compound & symmetry & case & theory & remark & result & lab value \\
\hline
Na$_3$GaO$_5$ & P$\bar{1}$, triclinic & - & derived from HSE06, and from the study of self-trapping (r2SCAN, with the carrier's self-interaction removed), with any spin-orbit correction & - & calculated band gap, with any spin-orbit shift, less the depth of the self-trapped hole's level 0.97 eV & - \\
MnHfB$_4$ & Cmmm, orthorhombic & - & DFT (r2SCAN) & - & net magnetic moment 0.0 μB/atom & - \\
Sr$_3$P$_2$O & P4/mbm, tetragonal & - & hybrid DFT (HSE06) & - & calculated band gap 1.1 eV & - \\
AlTi$_2$Hf & I4/mmm, tetragonal & - & DFT (r2SCAN) & - & density 6.97 g/cm³; cohesive energy 5.05 eV/atom; states at Fermi level 1.071 per eV per atom & - \\
Al$_5$V$_2$Ge & P4/mmm, tetragonal & - & DFT (r2SCAN) & - & lead of parallel spins over the best other order -38 meV per magnetic atom & - \\
Ge$_2$MoN$_4$ & P$\bar{6}$m2, hexagonal & - & hybrid DFT (HSE06) & - & calculated least direct gap 1.98 eV; calculated band gap with spin-orbit coupling 1.24 eV & - \\
Zn$_3$LaN$_3$(10$\bar{1}$0) surface & P6$_3$/mmc, hexagonal & - & DFT (r2SCAN) & - & ionization energy 3.5 eV & - \\
IrRhBi$_2$Ra$_4$O$_{10}$(001) surface & C2, monoclinic & - & DFT (r2SCAN) & from the mean of two faces 0.9 eV apart & semilocal ionisation energy 2.15 eV; semilocal electron affinity 1.89 eV & - \\
Li3Sb(OH)6F2 & C2/m & - & r2SCAN+rVV10 & - & density 3.28 g/cm³; cohesive energy 3.99 eV/atom & - \\
Pb$_2$GaCu & I4/mcm, tetragonal & - & DFT (r2SCAN) & - & bulk modulus 55 GPa & - \\
K2Nb3Se6 & P63/mcm & - & DFT (r2SCAN) & - & bulk modulus 51 GPa & - \\
Fe$_3$VB$_4$ & P2$_1$/m, monoclinic & - & DFT (r2SCAN) & - & shear modulus 186 GPa; Young's modulus 444 GPa & - \\
Mo$_7$VPd$_4$N$_6$(0001) surface & P$\bar{6}$m2, hexagonal & - & DFT (r2SCAN) & - & adsorption energy of H by r2SCAN -0.37 eV; adsorption energy of S by r2SCAN -1.43 eV; adsorption energy of H less that of S by r2SCAN 1.06 eV & - \\
AlMg$_{15}$Te$_{16}$ & C2/m, monoclinic & - & DFT (r2SCAN) & - & formation energy -1.0 eV/atom & - \\
antifluorite Be$_2$Si & - & - & DFT (r2SCAN) & - & bulk modulus 101 GPa & - \\
Ti$_2$Cu$_3$LiO$_6$ & C2/m, monoclinic & - & hybrid DFT (HSE06) & - & formation energy -2.1 eV/atom & - \\
HfPbS$_3$ & Pnma, orthorhombic & - & HSEsol & - & formation energy -1.3 eV/atom & - \\
gamma′-divanadium pentoxide & - & - & DFT (r2SCAN) & - & bulk modulus 30 GPa & V2O5 (Pmmn): bulk modulus = 50 GPa \\
Pb$_4$SF$_6$ & R$\bar{3}$m, rhombohedral & - & DD-r2SCANH with spin-orbit coupling & - & calculated band gap 3.2 eV & - \\
TlNbO4 & C2/c & - & DFT (r2SCAN) & - & calculated band gap 2.1 eV & - \\
Nb$_3$O$_{12}$P$_2$F & P2$_1$/c, monoclinic & - & r2SCAN+rVV10 & - & net magnetic moment 0.0 μB/atom & - \\
ZnY$_2$Se$_4$(101) surface & Pnma, orthorhombic & - & r2SCAN+rVV10 & - & ionization energy 5.6 eV & - \\
LiZnGeVN4 & I-4 & - & r2SCAN+rVV10 & - & formation energy -0.7 eV/atom & - \\
GaZr$_3$N(010) surface & Cmcm, orthorhombic & - & DFT (r2SCAN) & - & surface energy 2.2 J/m2 & - \\
CuIr & P$\bar{3}$m1, trigonal & - & DFT (r2SCAN) & - & volume 13 Å³/atom & - \\
Cs$_2$SiAs$_2$ & P4$_2$/mcm, tetragonal & - & HSEsol & - & formation energy -0.5 eV/atom & - \\
HgAgLiGeS$_4$ & Pc, monoclinic & - & DFT (r2SCAN) & - & net magnetic moment 0.0 μB/atom & - \\
lutetium oxyselenide & P6$_3$/mmc, hexagonal & N at the O position & the study of a defect (r2SCAN+rVV10, against HSE06's band edges, with one trapped carrier's self-interaction removed) & - & defect's formation energy in mid-gap, under the growth that favours it 0.23 eV & - \\
Li4Sr3Si2N6 & Cm & - & an estimate of Ce³⁺'s light (PBEsol ΔSCF and a learned potential's force constants) & - & estimated Stokes shift of Ce³⁺ 0.40 eV; estimated width of each of Ce³⁺'s two emission bands at 300 K 263 meV & - \\
VO(PO4) & P4/n & (001) surface & DFT (r2SCAN) & - & surface energy 0.1 J/m2 & - \\
LaNi2As2 & P4/nmm & (112) surface, no spin & DFT (r2SCAN) & - & surface energy 1.0 J/m2 & - \\
In$_3$MgAs$_3$Te & R3m, rhombohedral & - & r2SCAN+rVV10 & - & shear modulus 23 GPa; Young's modulus 59 GPa & - \\